When KSnSe₃ [No. 2] is calculated with GGA-PBEsol (remark: doubtful), the direction-averaged optical dielectric constant is 7.167 and the orientationally averaged refractive index in the long-wavelength limit is 2.677.

We ran GGA-PBEsol on AuInPd2 [P4/mmm] and found that its lowest ω_opt(Γ) (< 0 if imaginary) is 108.8 cm⁻¹.

When KLa₂NbO₆ [No. 12] (-1% equibiaxial strain in (001)) is calculated with HSE06, the longest K bond length in the first coordination shell is 3.007 angstrom and the strain component in the direction normal to (001) is 0.856 %.

Measurements on unstrained In2S3 (beta, I41/amd) find a highest zone-centre phonon of 368 cm⁻¹ (300 K, Raman). We ran r²SCAN on In₂S₃ [No. 167] (+1% equibiaxial strain in (10-10)) (remark: without LO-TO splitting) and found that its highest phonon wavenumber at q = 0 (without LO–TO splitting) is 335 cm⁻¹.

As measured, AuCu3 (phase not stated) has a band gap of 0 eV (metallic, no gap). When AuCu₃ [No. 194] is calculated with HSEsol, the calculated energy band gap is 0.0 eV.

When Y₂AsBi [No. 129] is calculated with r2SCAN+SOC, the formation energy from the elements is -1.0 eV per atom.

In the lab, MgSiO3 (phase not stated) shows a refractive index of 1.65 (at 589 nm). We ran G0W0+BSE on MgSiO₃ [No. 155] and found that its 589 nm refractive index with excitonic contributions included is 1.744.

When YAgSSe [No. 35] is calculated with HSE06, the calculated energy band gap is 1.8 eV.

When ScZnGaAl [No. 47] is calculated with HSE06 (remark: without LO-TO splitting), the highest phonon wavenumber at q = 0 (without LO–TO splitting) is 319 cm⁻¹.

We ran HSE06 on NaAgYInI₆ [No. 146] (+1% equibiaxial strain in (0001)) and found that its average volume per atom is 41 Å3/atom.

We ran HSE06 on Hf₄Nb₄NiPd₃ [No. 107] (remark: doubtful: it includes the strain energy of another functional's geometry) and found that its ΔH_mix relative to HfNbPd (P4/nmm) and HfNbNi (P4/nmm) is 8.424 meV atom⁻¹.

We ran HSE06 on Ti₆BP₂ [No. 189] and found that its D(E) averaged from about 0.2 eV below to about 0.2 eV above EF is 0.251 states/eV per atom, its shear modulus (VRH average) is 127.9 GPa, its aggregate Young's modulus Y (VRH) is 310.2 GPa, its second-order elastic constant C11 is 364.7 GPa, its second-order elastic constant C12 is 100.5 GPa and its second-order elastic constant C13 is 105.0 GPa.

When ordered In₀.₂₅Al₀.₇₅Sb [No. 215] (P = 2 GPa) is calculated with DD-PBE0, the calculated energy band gap is 1.3 eV.

When Cd₂Hg₂ZnSe₅ [No. 160] (-1.2% equibiaxial strain in (10-10)) is calculated with LDA, the average volume per atom is 27 Å3/atom.

We ran r²SCAN on Ti₆SeO₅ [No. 189] (+2% equibiaxial strain in (10-10)) and found that its lowest ω_opt(Γ) (< 0 if imaginary) is 154.0 cm⁻¹.

When ordered W₁.₅Mo₀.₅Ru [No. 65] is calculated with PET-OMat-S (machine-learned potential), the average volume per atom is 15 Å3/atom.

When V₂W₃ [No. 166] is calculated with vdW-DF-cx, the D(E) averaged from about 0.2 eV below to about 0.2 eV above EF is 0.542 states/eV per atom.

We ran SCAN+rVV10 on CrNiP [P-62m] and found that its calculated energy band gap is 0.0 eV.

When Ta₂HfSnSe₈ [No. 12] is calculated with HSE06+D3(BJ), the calculated energy band gap is 0.0 eV.

As measured, Zn2GeO4 (R-3) has a volume of 13.41 Å³/atom (diffraction). When Zn₂GeO₄ [No. 74] is calculated with N12, the average volume per atom is 10 Å3/atom.

When Ta₃V₃N₄ [No. 99] is calculated with r²SCAN, the ρ(300 K) is 28 uOhm cm.

When RbVCl₆ [No. 216] is calculated with GGA-PBEsol (remark: without LO-TO splitting), the highest phonon wavenumber at q = 0 (without LO–TO splitting) is 341 cm⁻¹.

When CuFeSb [No. 129] is calculated with GGA-PBEsol, the lowest ω_opt(Γ) (< 0 if imaginary) is 90.77 cm⁻¹.

We ran r2SCAN+rVV10 on W₃MoSe₂Te₆ [No. 156] and found that its a is 3.474 angstrom, its c-axis length is 27.93 angstrom, its ρ_calc is 8.938 g/cm^3 and its average nearest-neighbor distance is 2.676 angstrom.

When CuCd₂GaSe₄ [No. 82] (using the CuCd₂GaS₄ cell parameters) is calculated with HSE12s, the calculated min. direct gap is 1.905 eV.

We ran HSE06 on Sr₂IrRuFe₂Sn₄ [No. 21] (using the Sr₂IrRuFe₂Ge₄ cell parameters) and found that its magnetic moment per atom is 0.6 μB/atom.

When CaInBi₂ [No. 12] is calculated with vdW-DF-cx, the average volume per atom is 29 Å3/atom.

We ran GGA-PBEsol on NaBC [No. 187] and found that its a is 2.807 angstrom, its c-axis length is 4.163 angstrom, its ρ_calc is 2.678 g/cm^3 and its average nearest-neighbor distance is 1.960 angstrom.

When GaAlB2P4 [Amm2] (-2% biaxial strain in the (001) plane) is calculated with r²SCAN, the strain energy Es is 9.266 meV atom⁻¹ and the mean in-plane stress (negative in compression) is -4.862 GPa.

When TaCo₂Ga [No. 225] ((001)-plane biaxial strain: -3.6%, cell clamped out of plane) is calculated with HSE06, the magnetic moment per atom is 0.5 μB/atom.

When VNb₂C₂ [No. 166] is calculated with r2SCAN+D3(BJ)+SOC, the average volume per atom is 12 Å3/atom.

We ran PET-OMat-S (machine-learned potential) on WPtAg [P4/nmm] and found that its bulk modulus is 172 GPa.